Crystal & Space group & Case & Functional & Remark & Result & experiment \\
\hline
VFeF6 & R-3 & +2% biaxial strain in the (0001) plane, other dimensions held & hybrid DFT (HSE06) & - & magnetization M 0.38 μB per atom & - \\
rhombohedral NaGaH & R-3m & - & DFT-LDA & - & computed energy band gap 0.00 eV & - \\
orthorhombic NiPd3O4 & Fmmm & - & DFT (r2SCAN) & - & average distance between Ni and its 4 nearest neighbours 1.888 Å & - \\
half-Heusler ScRhTe & - & - & WC & - & V/N 20.3 Å³ per atom & - \\
CdAlNO & Pmc21 & - & DFT (r2SCAN) & - & formation energy per atom -1.48 eV/atom & - \\
tetragonal Be5Se2Te3 & I-4m2 & - & DFT (PBEsol) & - & Debye temperature from elastic wave velocities 368.5 K & - \\
Ga4B3Sb7 & R3m & - & PET-OMAD-S (machine-learned potential) & without LO-TO splitting & top zone-centre optical mode 541 cm⁻¹ & - \\
PdCuO2 & R-3m & - & DFT (PBEsol) & - & density of states within about 0.2 eV of the Fermi energy 0.801 states/eV per atom; Fermi velocity averaged over the Fermi surface 3.029 10⁵ m/s; Hill shear modulus 47.34 GPa; modulus of elasticity (Hill average) 130.6 GPa; elastic stiffness coefficient c11 201.3 GPa; elastic stiffness coefficient c12 127.2 GPa & - \\
orthorhombic AuSbS & Pmn2_1 & - & DFT (PBEsol) & without LO-TO splitting & top zone-centre optical mode 286 cm⁻¹ & - \\
V2Cr3 & I4/mmm & - & DFT (r2SCAN) & - & density of states within about 0.2 eV of the Fermi energy 0.647 states/eV per atom & - \\
rhombohedral ThOHI & R-3m & - & HSE06+D3(BJ) & - & elastic stiffness coefficient c13 14.07 GPa; elastic stiffness coefficient c33 64.71 GPa; elastic stiffness coefficient c44 15.75 GPa; Poisson's ratio (Voigt–Reuss–Hill average) 0.232 & - \\
monoclinic Ga4NPAs2 & Pm & - & vdW-DF3-opt2 & doubtful: it includes the strain energy of another functional's geometry & formation energy per atom -0.23 eV/atom & - \\
trigonal Ta2Ti3CN4 & P3m1 & - & DFT (r2SCAN) & - & magnetization M 0.09 μB per atom & - \\
rhombohedral Ga2AlBP4 & R3m & (11-20)-plane biaxial strain: -0.75% & DFT (PBEsol) & doubtful & static dielectric constant κ 11.7 & - \\
beta-ZrSi & Cmcm & -1.2% uniaxial strain along [010] & DFT (PBEsol) & - & V/N 17.1 Å³ per atom & unstrained ZrSi (Cmcm): volume = 17.49 Å³/atom (diffraction) \\
rhombohedral NiVF6 & R-3 & - & DFT (PBEsol) & not the ground state & min. optical phonon freq. at Γ (imag. as negative) 113.2 cm⁻¹ & - \\
monoclinic Zn2Sn2AsBi3 & C2 & - & r²SCAN+D3(BJ)+SOC & - & density of states within about 0.4 eV of the Fermi energy 0.106 states/eV per atom & - \\
Ba2Rh & P63mc & - & hybrid DFT (HSE06) & - & V/N 43.9 Å³ per atom & - \\
orthorhombic TaNiB & Cmcm & - & DFT (r2SCAN) & - & resistivity ρ at 300 K 20.1 micro-ohm cm & - \\
tetragonal MgTi2Zn & P4mm & - & MACE-MPA-0 (machine-learned potential) & doubtful: it relaxed to a cell whose proportions differ from the given one's by over 8% & V/N 17.6 Å³ per atom & - \\
trigonal IrRh5Ni3 & P31m & - & DFT-LDA & doubtful: it includes the strain energy of another functional's geometry & formation energy per atom 0.07 eV/atom & - \\
tetragonal Ti3InAl2 & P4/mmm & - & DFT (r2SCAN) & - & density of states within about 0.2 eV of the Fermi energy 0.754 states/eV per atom; intraband plasma frequency ωp (isotropic average) 4.204 eV; intraband plasma energy for polarisation parallel to the basal plane 4.887 eV; ωp ∥ c 2.292 eV; ⟨ρλ⟩ (orientational average) 11.71 10⁻¹⁶ Ω m²; ρλ figure of merit for basal-plane transport 8.633 10⁻¹⁶ Ω m² & - \\
NbMoCuAl3 & R3m & - & PET-OMAD-S (machine-learned potential) & - & min. optical phonon freq. at Γ (imag. as negative) 102.1 cm⁻¹ & - \\
TiAl3 & P63/mmc & - & DFT-LDA & - & computed energy band gap 0.00 eV & TiAl3 (phase not stated): band gap = 0 eV (metallic, no gap) \\